C8H12ClNO2 (Cc): theory against experiment

Volume: calculated: r2SCAN+rVV10 9.47 Å³/atom | measured: 10.14 Å³/atom (293 K, diffraction)